Q: What does r2SCAN+rVV10 give for a neutral native Ti interstitial in TiHfSSe3 in P3m1 (24-atom supercell, elemental reference states) (remark: doubtful: it includes the strain energy of another functional's geometry)?
A: The formation energy is -1.57 eV.

Q: What does DFT (LDA) give for ordered NbAs0.5P0.5 in Imm2 (remark: doubtful)?
A: The density of states within about 0.2 eV of the Fermi level is 0.175 states/eV per atom and the mean Fermi velocity is 3.106 10⁵ m/s.

Task: estimate the r2SCAN+rVV10 result for cubic indium mononitride.
Answer: calculated band gap 0.00 eV
Experimentally, it has a band gap of 0.61 eV (zincblende, direct).

Q: What does DFT (LDA) give for Be2BrCl3 in Cm?
A: The hole mass (harmonic mean over directions) is 3.413 m_e.

Task: estimate the DFT-PBE result for the (11-20) surface plane of Cd5S3SeTe in R3m (thickness t = 4.2 Å).
Answer: ionization energy 5.64 eV

Task: estimate the DFT-r2SCAN result for a neutral Au-site vacancy (8-fold site) in Au5Pd5La2 in P-3m1 (36-atom supercell, elemental reference states) (remark: doubtful: it includes the strain energy of another functional's geometry).
Answer: formation energy 1.11 eV

Q: What does HSEsol give for the (001) surface plane of ordered Si0.5Ge0.5 in Pnma (H-terminated 10.3 Å slab)?
A: The electron affinity is 3.56 eV.

Task: estimate the PBEsol+D3(BJ) result for a sheet of copper indium ditelluride in P-4m2 (3 monolayers).
Answer: electron affinity 3.95 eV

Q: What does r2SCAN+D3(BJ) give for neutral antisite As on the Nb sublattice (site 2 of 3) in ordered NbAs0.25P0.75 in C2 (calculated in a cell of 32 atoms)?
A: The density of states within about 0.4 eV of the Fermi level is 0.344 states/eV per atom.

Q: What does DFT-PBE give for the (110) surface plane of thortveitite-type indium digermanate (thickness t = 15.9 Å)?
A: The mean distance to the nearest neighbour is 1.843 Å, the distance between the film's outermost nuclei is 15.27 Å and the shortest distance between two atoms is 1.738 Å.

Task: estimate the rVV10 result for an Al dopant on a Ge site (site 2 of 4) in Ge4STeSe2 in Pm (1 in every 16 substituted) (remark: doubtful).
Answer: net spin moment of the cell 0.101 μB and largest spin moment on one atom 0.010 μB

Task: estimate the revPBE result for tetragonal tungsten silicide ((001) biaxial strain, ε∥ = -3.6%).
Answer: density of states within about 0.4 eV of the Fermi level 0.147 states/eV per atom

Q: What does MEAM (force field) give for Mn3Fe3Co2 in P-4m2?
A: The elastic constant C44 is 111.3 GPa and the Poisson's ratio (Hill average) is 0.338.

Task: estimate the DFT-PBEsol result for ordered PbS0.5Se0.5 in R-3m.
Answer: calculated band gap 0.18 eV
Measurements on PbS0.5Se0.5 (alloy, Fm-3m) find a band gap of 0.33 eV (300 K).

Task: estimate the DFT-PBE result for a (100) film of calcium pernitride (approximately 9 Å thick).
Answer: density of states within about 0.2 eV of the Fermi level 0.596 states/eV per atom

Task: estimate the DFT-PBEsol result for Ga4InAl3O12 in P-3m1 (remark: doubtful: it includes the strain energy of another functional's geometry).
Answer: formation energy -2.14 eV per atom

Task: estimate the RPBE result for the (001) surface plane of scandium orthoaluminate in C2/m (thickness t = 12.8 Å).
Answer: calculated band gap 3.83 eV

Q: What does DFT-r2SCAN give for copper monoxide in P42/mmc?
A: The lattice constant a is 2.900 Å and the lattice constant c is 5.132 Å.

Q: What does AM05 give for Fe2VTi in P4/mmm ((001) biaxial strain, ε∥ = +1%)?
A: The density of states within about 0.4 eV of the Fermi level is 0.964 states/eV per atom, the spin polarisation near the Fermi level is 33.84 % and the largest spin moment on one atom is 0.488 μB.

Task: estimate the HSE06@PBE result for the (010) surface plane of ordered Ge0.5Si0.5O2 in P21/c (thickness t = 6.5 Å).
Answer: electron affinity 5.04 eV

Task: estimate the optB88-vdW result for a P dopant on a S site in a sheet of moly disulfide (1 in every 24 substituted).
Answer: work function 5.95 eV

Q: What does DFT-PBE give for the (010) surface of HfVO4 in Pc (9.9 Å film)?
A: The mean distance to the nearest neighbour is 1.870 Å, the distance between the film's outermost nuclei is 9.393 Å and the shortest distance between two atoms is 1.731 Å.

Q: What does DFT-PBEsol give for Cd2Zn2S3Te in Pm?
A: The lattice constant a is 6.680 Å, the lattice constant b is 4.079 Å, the lattice constant c is 7.030 Å, the density is 5.022 g/cm³, the mean distance to the nearest neighbour is 2.402 Å and the β of the conventional cell is 90.58 °.

Task: estimate the DFT-PBE result for the (110) surface plane of ordered NiGe0.5Si0.5 in Pmm2 (thickness t = 9.0 Å).
Answer: calculated band gap 0.00 eV

Q: What does WC give for the (10-10) surface plane of C14 Mg2Sr (thickness t = 5.6 Å) (remark: doubtful: it includes the strain energy of another functional's geometry)?
A: The surface energy is 0.61 J/m².

Task: estimate the RPBE result for a neutral S-site vacancy (next to 2 Hf and 1 Sn) in a sheet of SnHf3Se2S6 (calculated in a cell of 36 atoms) (remark: doubtful).
Answer: ionization energy 5.82 eV

Task: estimate the DFT (LDA) result for the (111) surface plane of thallium hexachlorostannate in Fm-3m (thickness t = 5.9 Å).
Answer: calculated smallest direct gap 2.349 eV

Q: What does DFT-r2SCAN give for the (110) surface plane of metacinnabar (mercury(II) sulfide) (thickness t = 12.5 Å)?
A: The ionization energy is 5.76 eV.
Measurements on HgS (phase not stated) find an ionisation energy of 5.9 eV (photoelectric threshold).

Task: estimate the DFT-PBEsol result for a Ge dopant on an In site in SnInAg6 in P4/mmm (1 in every 4 substituted) (remark: doubtful: the k-mesh, or the interpolation on it, may be too coarse).
Answer: density of states within about 0.4 eV of the Fermi level 0.268 states/eV per atom

Task: estimate the r2SCAN+rVV10 result for neutral antisite Mo on the Ta sublattice in Mo2WTa in Fm-3m (32-atom supercell, elemental reference states) (remark: doubtful: it includes the strain energy of another functional's geometry).
Answer: formation energy 0.29 eV

Task: estimate the DFT-PBEsol result for the (110) surface of galena (PbS) in Fm-3m (6.3 Å film).
Answer: mean distance to the nearest neighbour 2.866 Å, distance between the film's outermost nuclei 3.958 Å and shortest distance between two atoms 2.858 Å

Task: estimate the PET-OMat-S+D3(BJ) (machine-learned potential) result for a neutral native Ga interstitial in ordered In0.5Ga0.5N in Cm (36-atom supercell, elemental reference states).
Answer: formation energy 4.95 eV